Computed values

HSEsol run on lead titanium oxide PbTiO3 [Pm-3m], external pressure of 5 GPa finished: calculated band gap Eg = 2.6 eV
HSE06@PBE run on ZrSrO2I2 [P4mm] finished: calculated band gap Eg = 2.3 eV
HSE06@PBE run on K2Ge2Si2O7 [P-3m1] finished: calculated band gap Eg = 4.6 eV
PBEsol+U run on rock-salt GdN, external pressure of 12 GPa finished: calculated band gap Eg = 0.0 eV; vs lab value: GdN (Fm-3m): band gap = 0.95 eV (film, 95 nm, optical absorption)
DFT (PBEsol) run on TiBr3, sheet, on the lattice of TiCl3 finished: calculated band gap Eg = 0.0 eV
DFT (PBEsol) run on PbSn9 intermetallic [C2] finished: calculated band gap Eg = 0.0 eV
PBE0 run on BAlSb2 [P-4m2], uniaxially strained by +2.4% along [110], zero transverse strain (remark: doubtful: the step to a band edge, which was taken from another method's bands, may not hold here) finished: calculated band gap Eg = 0.0 eV
revPBE+D3(BJ) run on anatase-type SnO2, (001) in-plane biaxial strain of -1.2% finished: calculated band gap Eg = 1.6 eV; vs lab value: unstrained SnO2 (rutile, P42/mnm): band gap = 3.8 eV (powder, UV-vis-NIR diffuse reflectance)
HSE06@PBE run on tetragonal YOCl [P4/nmm], +3% biaxial strain in the (001) plane, other dimensions held finished: calculated band gap Eg = 6.7 eV
DFT (PBE) run on barium strontium titanium oxide BaSrTi2O6 [Fm-3m], (111) in-plane biaxial strain of +2% finished: calculated band gap Eg = 1.6 eV; vs lab value: Ba0.5Sr0.5TiO3 (alloy, Pm-3m): optical gap = 3.96 eV (film)
HSE06 hybrid DFT run on TiZrSrBaO6 [Pmm2], [001] axis strained uniaxially by -1.5% finished: calculated band gap Eg = 3.9 eV
DFT-LDA run on MoGeO4 [I-4m2], on the lattice of HfGeO4 finished: calculated band gap Eg = 0.0 eV